Calculated properties

We ran PBEsol on ZrTi2VC4 (space group C2/m, monoclinic) (-3.6% biaxial strain parallel to (001)) and found that its cell volume per atom is 9.8 Å3/atom.
When Ge2Si5C (space group P3m1, trigonal) (at 6 gigapascals) is calculated with PBEsol, the cell volume per atom is 17.0 Å3/atom.
We ran MACE-MPA-0 (machine-learned potential) on Ru3Ge (space group Fm-3m, cubic) and found that its cell volume per atom is 14.1 Å3/atom.
We ran rVV10 on Si2Te (space group Cmcm) and found that its cell volume per atom is 26.5 Å3/atom.
We ran PBEsol on Y2MnCo3 (space group R-3m, rhombohedral) and found that its cell volume per atom is 14.7 Å3/atom.
When L12 FePt3 (space group Pm-3m) is calculated with r²SCAN (remark: not the ground state), the cell volume per atom is 14.7 Å3/atom. In experiments on it, the volume is 14.42 Å³/atom (diffraction).
When Cs2CaZn2S4 (space group C2/m, monoclinic) is calculated with SevenNet-l3i5 (machine-learned potential), the cell volume per atom is 27.7 Å3/atom.
We ran r²SCAN on In4GeS3 (space group I4/mmm) (at 0.5 GPa) and found that its cell volume per atom is 22.0 Å3/atom.
We ran r²SCAN on SrPdCu4 (space group P-6m2, hexagonal) (-1.5% biaxial strain parallel to (0001)) and found that its cell volume per atom is 16.0 Å3/atom.
We ran PBEsol on PdNiIn2Bi (space group P3m1, trigonal) (+2.25% biaxial strain parallel to (10-10)) and found that its cell volume per atom is 20.6 Å3/atom.
We ran PET-MAD-S 1.6 (machine-learned potential) on TaW4Cr4 (space group I4/mmm) and found that its cell volume per atom is 14.2 Å3/atom.
When C10H10FeN4O10 (space group P-1, triclinic) is calculated with rVV10, the cell volume per atom is 9.9 Å3/atom. In experiments on it, the volume is 10.39 Å³/atom (298 K, diffraction).
When CuMoFe2Pt4 (space group P4/mmm, tetragonal) (+1.5% biaxial strain parallel to (001)) is calculated with r²SCAN, the cell volume per atom is 14.3 Å3/atom.
We ran rVV10 on Nb4WSe10 (space group R3m, rhombohedral) (-3% biaxial strain parallel to (0001)) and found that its cell volume per atom is 21.5 Å3/atom.
When Cu3ZnAl2 (space group Imma, orthorhombic) is calculated with PBEsol, the cell volume per atom is 12.7 Å3/atom.
When CeCuPO (space group R-3m, rhombohedral) is calculated with MACE-MPA-0 (machine-learned potential), the cell volume per atom is 16.4 Å3/atom.